LaYO3 (P3m1), -3.6% biaxial strain in the (11-20) plane, other dimensions held
functional: DFT (PBE)
remark: without LO-TO splitting
highest phonon wavenumber at q = 0 (without LO–TO splitting): 509 1/cm

ZrSn2S6, sheet, on the lattice of TiSn2S6
functional: LAK
electron affinity χ: 5.47 eV

ordered W0.5Mo0.5Se2 (P-6m2)
functional: rVV10
compression modulus: 51 GPa

BaPbZr2O6 (P4/mmm)
functional: DFT (PBE)
formation energy per atom: -2.88 eV per atom

ordered Sn0.125Si0.875C (P3m1), -3% uniaxial strain along [0001]
functional: DFT (PBEsol)
lowest optical-branch frequency at the BZ center (negative for an imaginary mode): 76.46 1/cm
average electronic part of the relative permittivity: 7.455
mean long-wavelength refractive index: 2.730
optical anisotropy Δn (n_e − n_o): 0.046

ordered Sc0.5In0.125Al0.25Ga0.125N (P2/m), +2% uniaxial strain along [010]
functional: r²SCAN+rVV10
electron effective mass m*: 0.34 mₑ

TiReS3Se (P3m1), at 6 GPa
functional: SCAN
density of states within about 0.2 eV of the Fermi energy: 0.690 states/eV per atom

NbMoCo6 (P-6m2)
functional: DFT (PBE)
cell parameter a: 5.132 angstrom
length of lattice vector c: 4.113 angstrom
mass density: 9.602 g/cm³
average nearest-neighbor distance ⟨d_NN⟩: 2.490 angstrom
shortest center-to-vertex distance in the Nb coordination polyhedron: 2.566 angstrom
d_max from Nb to its first coordination shell: 2.580 angstrom

Mg6ZnSn (P4/mmm)
functional: DFT (PBEsol)
computed band gap E_g: 0.00 eV

2H-CuInO2 (P6_3/mmc), +0.8% biaxial strain in the (11-20) plane
functional: DFT (PBE)
E_strain: 1.251 meV/atom
mean in-plane stress σ_∥ (positive = tensile): 1.940 GPa

Y2HfSiO7 (Cm)
functional: DFT (LDA)
computed lowest direct band-gap energy E_dir: 4.738 eV

FeMg3S8 (R-3)
functional: DFT (PBE)
hole conductivity effective mass (directional harmonic mean): 1.523 mₑ

Mg3ZnCd2S3Se3 (Cm), +3% uniaxial strain along [010]
functional: HSE06@PBE
computed lowest direct band-gap energy E_dir: 2.529 eV

As (Imma), at 2 GPa
functional: PBE+D3(BJ)
density of states within about 0.4 eV of the Fermi energy: 0.143 states/eV per atom
enthalpy relative to the Cmce phase: -45.84 meV/atom

NaH (Fm-3m)
functional: DFT (PBEsol)
compression modulus: 24 GPa
expt.: bulk modulus = 19.4 GPa (powder, high-pressure X-ray diffraction)

SnSbBr (P3m1)
functional: PET-MAD-S 1.6 (machine-learned potential)
remark: doubtful: it includes the strain energy of another functional's geometry
formation energy per atom: -0.16 eV per atom

Re3B (Cmcm), at 5 GPa
functional: DFT (r2SCAN)
density of states within about 0.2 eV of the Fermi energy: 0.526 states/eV per atom

KAsF6 (R-3)
functional: DFT (r2SCAN)
cell volume per atom: 13.8 Å³ per atom
expt.: volume = 14.17 Å³/atom (291 K, diffraction)

Nb2AlC MAX phase, at 3 GPa
functional: DFT (PBE)
cell volume per atom: 14.4 Å³ per atom

NbSiC2 (P-4m2)
functional: DFT (PBEsol)
density of states within about 0.2 eV of the Fermi energy: 0.648 states/eV per atom
Fermi velocity averaged over the Fermi surface: 3.405 10⁵ m/s

AlAs
functional: WC
cell volume per atom: 22.9 Å³ per atom
expt.: volume = 22.67 Å³/atom (diffraction)

ordered Hf0.5Zr0.5O2 (C2/m)
functional: LAK
remark: doubtful
hole conductivity effective mass (directional harmonic mean): 5.307 mₑ

Pb2HfZrO6 (R3m), -1.2% biaxial strain in the (11-20) plane
functional: vdW-DF-cx
electron effective mass m*: 0.35 mₑ

ordered Si0.5Sn0.5 (R-3m)
functional: DFT (PBEsol)
mass density: 4.582 g/cm³
average nearest-neighbor distance ⟨d_NN⟩: 2.540 angstrom
cell parameter a: 4.185 angstrom
length of lattice vector c: 42.10 angstrom
⟨d⟩ from the Sn site to its 4 NNs: 2.711 angstrom

Al3PAs2 (P6_3mc)
functional: DFT (PBEsol)
electron effective mass m*: 0.38 mₑ

PdNiSi2 (Pmn2_1), -1.2% biaxial strain in the (010) plane
functional: DFT (PBEsol)
d_max from Ni to its first coordination shell: 2.836 angstrom
perpendicular strain ε_⊥ along the (010) normal: 1.162 %

ordered CdS0.25Se0.25Te0.5 (Pm), at 2 GPa
functional: MACE-MPA-0 (machine-learned potential)
lowest optical-branch frequency at the BZ center (negative for an imaginary mode): 23.88 1/cm

MnPt3 (Pm-3m), on the lattice of MnNi3
functional: DFT (PBE)
remark: doubtful
Fermi velocity averaged over the Fermi surface: 4.342 10⁵ m/s

ZnSnO3 (Pnma)
functional: PET-OMat-S (machine-learned potential)
cell volume per atom: 11.5 Å³ per atom

B2 AuZn (Pm-3m)
functional: SCAN
density of states within about 0.2 eV of the Fermi energy: 0.224 states/eV per atom
Fermi velocity averaged over the Fermi surface: 15.76 10⁵ m/s

Al4P2BiSb (Pmm2), -2.4% uniaxial strain along [010]
functional: MACE-MPA-0 (machine-learned potential)
remark: without LO-TO splitting
highest phonon wavenumber at q = 0 (without LO–TO splitting): 375 1/cm

YScAl2N4 (Pmm2), -2.25% biaxial strain in the (100) plane, other dimensions held
functional: DFT (PBE)
electron effective mass m*: 0.35 mₑ